| crystal | space group | system | theory | result | expt. |
|---|---|---|---|---|---|
| MnNPV | Cc | ε_biax = -0.8% in the (001) plane | MACE-MPA-0 (machine-learned potential) | elastic strain energy 0.674 meV/atom; average in-plane normal stress (+ tensile, − compressive) -1.166 GPa | - |
| BiLaLi2S4 | C2/m | - | DFT-PBEsol | cell volume per atom 21 Å³ per atom | - |
| cesium hexabromostannate | Fm-3m | in the unit cell of Cs2SnI6 | DFT-HSE06 | calculated bandgap 2.8 eV | - |
| Bi2CaMg2 | P-3m1 | - | DFT-PBEsol | calculated bandgap 0.5 eV | - |
| copper cobalt tin selenide | Fmm2 | - | DFT-PBEsol | cell volume per atom 22 Å³ per atom | Cu2CoSnSe4 (I-42m): volume 22.72 Å³/atom (diffraction) |
| ordered Hf0.5Zr0.5SnS4 | P3m1 | ε_biax = +0.8% in the (0001) plane | PBE+D3(BJ) | cell volume per atom 23 Å³ per atom | - |
| MoSi4TaZr2 | Pmmm | P = 2.5 GPa | DFT-PBEsol | electronic DOS in a window of about ±0.2 eV centered on the Fermi energy 0.665 states/eV per atom | - |
| IrCo4Al7 | Pmmm | - | DFT-PBE | cell volume per atom 15 Å³ per atom | - |
| lead(II) oxide | - | ultrathin sheet, isotropic in-plane strain of +0.5% | DFT-PBE | electron affinity (EA) 2.1 eV | - |
| copper gallium oxide | Cmc21 | - | DFT (LDA) | cell volume per atom 11 Å³ per atom | CuGaO2 (R-3m): volume 11.32 Å³/atom (diffraction) |
| BiO6Pb2Ta | P4/mmm | - | DFT-PBEsol | electronic DOS in a window of about ±0.2 eV centered on the Fermi energy 0.177 states/eV per atom | - |
| Se4SnZr | - | ultrathin sheet | DFT-r2SCAN | lowest optical-branch frequency at the BZ center (negative for an imaginary mode) 28.48 cm⁻¹ | - |
| AlBrCsF2 | Imm2 | - | PET-MAD-S 1.6 (machine-learned potential) | E_f -2.6 eV/atom | - |
| Pb3HfNb2O9 | Cmmm | -0.5% biaxial strain in the (001) plane | PET-OMat-S (machine-learned potential) | cell volume per atom 14 Å³ per atom | - |
| FeCo3 | Cmmm | - | DFT-PBEsol | cell volume per atom 11 Å³ per atom | - |
| ordered Mg0.5Zn0.5O | Pmn21 | uniaxial strain ∥ [001]: -1.5% | DFT-PBE | elastic strain energy 1.052 meV/atom; uniaxial tensile stress (negative in compression) -1.710 GPa | - |